Task: estimate the BLYP result for scheelite-type BaWO4 [I41/a].
Answer: shear modulus (isotropic average) 22.7 GPa, orientation-averaged Young's modulus 59.5 GPa, orientation-averaged Poisson's ratio 0.308, second-order elastic constant C11 83.2 GPa, second-order elastic constant C12 41.8 GPa and second-order elastic constant C13 35.9 GPa

Task: estimate the rVV10 result for antifluorite Be2B [Fm-3m].
Answer: B0 147 GPa
Experiment gives it a bulk modulus of 126 GPa (ceramic, ultrasonic velocity).

Task: estimate the optB86b-vdW result for monoclinic CuHg(SeO3)2 [P2_1/c, No. 14].
Answer: formation energy from the elements -0.73 eV atom⁻¹

Task: estimate the LAK result for K2EuGeSe5 [P21/c].
Answer: spin moment at the Eu site 6.88 μ_B

Q: What does r2SCAN with independent particles and HSE06's gap, at long wavelengths give for AlAs (on the r2SCAN structure)?
A: The n is 2.84 and the birefringence Δn is 0.000.
In experiments on it, the refractive index is 3.178 (zincblende, 300 K).

Q: What does optB88-vdW give for colquiriite LiCaAlF6?
A: The cell length a is 5.026 angstrom and the length of lattice vector c is 9.635 angstrom.
When it is measured, a = 5.008, c = 9.643 Å.

Q: What does HISS give for RbAg2SbS4 [P3221] (on the r2SCAN+rVV10 structure)?
A: The calculated smallest direct gap is 2.37 eV.

Q: What does r2SCAN+D4 give for galena (PbS) [Fm-3m]?
A: The calculated energy band gap is 0.65 eV.
Experiment gives PbS (Fm-3m) a band gap of 0.42 eV (NaCl type).

Q: What does OFR2 give for tetragonal Zn3P2?
A: The cell length a is 7.997 angstrom and the length of lattice vector c is 11.253 angstrom.
Experiment gives it a = 8.113, c = 11.47 Å (tetragonal, Zn3P2 type (D5_9), single crystal, single-crystal X-ray diffraction).

Q: What does r2SCAN meta-GGA give for orthorhombic Ag2CrO4?
A: The volume is 13.7 Å³ per atom.
When Ag2CrO4 (Pnma) is measured, the volume is 13.99 Å³/atom (diffraction).

Task: estimate the PBE+D3 result for NaCl-type YbS.
Answer: formation energy from the elements -2.26 eV atom⁻¹
When it is measured, the formation enthalpy is -97.9 kcal/mol (298 K).

Task: estimate the DFT (PBEsol) result for L12 ThRh3.
Answer: volume 16.8 Å³ per atom
In experiments on it, the volume is 17.73 Å³/atom (diffraction).

Task: estimate the HSE06 hybrid DFT result for orthorhombic CuGeO3 [Pmma] (on the r2SCAN+D4 structure) (remark: on the structure from r²SCAN+D4, of the electrons alone, at long wavelengths).
Answer: n 1.86 and birefringence Δn 0.152

Task: estimate the revPBE+D3 result for γ-InSe.
Answer: volume 28.7 Å³ per atom

Task: estimate the r2SCANh result for zero-dimensional perovskite Cs4PbBr6.
Answer: calculated smallest direct gap 4.86 eV
Experimentally, it has an optical gap of 3.6 eV (powder, 295 K, diffuse reflectance).

Task: estimate the optB88-vdW result for orthorhombic LaNiC2 [Amm2, No. 38].
Answer: vL 6.01 km/s, S-wave velocity VS 3.40 km/s and Debye temperature 465 K
Measurements on LaNiC2 (Amm2) find a Debye temperature of 445 K (orthorhombic Amm2, calorimetric, low-temperature specific heat).

Q: What does AM05 give for LiGaSe2 [Pna21]?
A: The volume is 23.5 Å³ per atom.
In the lab, it shows a volume of 22.98 Å³/atom (diffraction).

Task: estimate the HSEsol result for BaSO4 [Pnma].
Answer: second-order elastic constant C33 113 GPa, second-order elastic constant C44 3.7 GPa and second-order elastic constant C66 23.1 GPa

Task: estimate the LAK result for CrB-type NbB [Cmcm, No. 63].
Answer: cell length a 3.329 angstrom, length of lattice vector b 8.825 angstrom and length of lattice vector c 3.185 angstrom
Measurements on NbB (Cmcm) find a = 3.296, b = 8.722, c = 3.165 Å (polycrystal, 295 K, powder X-ray diffraction, on the paper's own axes).

Q: What does r2SCAN0 give for monoclinic La2Ti2O7 [P2_1, No. 4]?
A: The static dielectric constant is 52.8.
When La2Ti2O7 (P21) is measured, the static permittivity is 47 (ceramic, at 7.8 GHz).

Q: What does r2SCAN meta-GGA give for orthorhombic SrGa2S4 [Fddd, No. 70]?
A: The E_coh is 4.12 eV atom⁻¹.

Task: estimate the B3LYP result for orthorhombic Mg3(BO3)2 [Pnnm, No. 58] (remark: of the electrons alone, at long wavelengths).
Answer: n 1.64 and birefringence Δn 0.0252
In the lab, it shows a refractive index of 1.652 (at 589 nm, least principal value, optical mineralogy).

Task: estimate the DFT-LDA result for monoclinic Pb3BiV3O12 [Cc, No. 9].
Answer: formation energy from the elements -2.16 eV atom⁻¹

Task: estimate the B3LYP result for rutile-type CoF2.
Answer: volume 12.0 Å³ per atom
Experiment gives it a volume of 11.69 Å³/atom (diffraction).